First-principles data

PbMgSSe (P3m1, No. 156)
functional: DFT-PBE
formation enthalpy: -0.8 eV per atom

WReS₄ (P6̄m2, No. 187)
functional: MACE-MPA-0 (machine-learned potential)
remark: doubtful: it includes the strain energy of another functional's geometry
formation enthalpy: -0.6 eV per atom

In₂PAs (P2₁3, No. 198)
functional: DFT-r2SCAN
remark: doubtful: it includes the strain energy of another functional's geometry
formation enthalpy: -0.2 eV per atom

Hg₆S₂Se₃Te (P3m1, No. 156)
functional: DFT (LDA)
formation enthalpy: -0.2 eV per atom

PtCoGeSi (Pm)
functional: DFT-PBE
formation enthalpy: -0.4 eV per atom

InCuNiSn (Pmn21)
functional: rev-vdW-DF2
formation enthalpy: 0.0 eV per atom

Sr₂TiSnO₆ (P4/mmm, No. 123)
functional: MACE-MPA-0 (machine-learned potential)
formation enthalpy: -2.8 eV per atom

anatase hafnium oxide (I4₁/amd, No. 141)
functional: DFT-r2SCAN
remark: doubtful: it includes the strain energy of another functional's geometry
formation enthalpy: -3.8 eV per atom
experiment: HfO2 (phase not stated): formation enthalpy -271.5 kcal/mol, or -3.924 eV/atom (298 K)

CsLaSn₂S₆ (P4/mmm, No. 123)
functional: WC
formation enthalpy: -1.0 eV per atom

PbTi₂ZrS₆ (P4/mmm, No. 123)
functional: DFT-r2SCAN
remark: doubtful: it includes the strain energy of another functional's geometry
formation enthalpy: -0.9 eV per atom

LiHS (lithium hydrosulfide) (Pcca, No. 54)
functional: DFT-PBE
formation enthalpy: -0.8 eV per atom
experiment: LiHS (phase not stated): formation enthalpy -60.1 kcal/mol (298 K)

PtCdSb₃ (I4mm, No. 107)
functional: DFT-PBE
remark: doubtful: it includes the strain energy of another functional's geometry
formation enthalpy: 0.1 eV per atom

Pb3ZrNb2O9 (P4/mmm)
functional: SevenNet-l3i5 (machine-learned potential)
formation enthalpy: -2.1 eV per atom

Mg₂SnSiN₄ (C2, No. 5)
functional: SCAN
remark: doubtful: it includes the strain energy of another functional's geometry
formation enthalpy: -0.9 eV per atom

LaScTa₂O₈ (Cm, No. 8)
functional: DFT-PBE
remark: doubtful: it includes the strain energy of another functional's geometry
formation enthalpy: -3.2 eV per atom

zinc-blende manganese arsenide
functional: DFT (LDA)
formation enthalpy: 0.5 eV per atom
experiment: MnAs (NiAs type, P63/mmc): formation enthalpy -57.7 kJ/mol (298 K)

ScNiZn₂ (Fm3̄m, No. 225)
functional: MACE-MPA-0 (machine-learned potential)
formation enthalpy: -0.3 eV per atom

Mo₂Se₃Te, 2D sheet
functional: DFT (LDA)
remark: doubtful: it includes the strain energy of another functional's geometry
formation enthalpy: -0.5 eV per atom

Ti₃TaO₈ (Immm, No. 71)
functional: DFT-PBE
remark: doubtful: it includes the strain energy of another functional's geometry
formation enthalpy: -3.0 eV per atom

ZrNbO4 (P4/mmm)
functional: DFT-PBEsol
formation enthalpy: -2.9 eV per atom

Ba₂PbSnO₆ (P4/mmm, No. 123)
functional: MACE-MPA-0 (machine-learned potential)
formation enthalpy: -2.1 eV per atom

fergusonite yttrium tantalate (C2/c, No. 15)
functional: DFT-PBEsol
formation enthalpy: -3.4 eV per atom
experiment: formation enthalpy -2067 kJ/mol, or -3.571 eV/atom (powder, 298 K, oxide melt solution calorimetry)

SnWS₂Se₂ (P3m1, No. 156)
functional: DFT (LDA)
remark: doubtful: it includes the strain energy of another functional's geometry
formation enthalpy: -0.4 eV per atom

Ca2Cd2AlAs (P-6)
functional: DFT-PBEsol
formation enthalpy: -0.5 eV per atom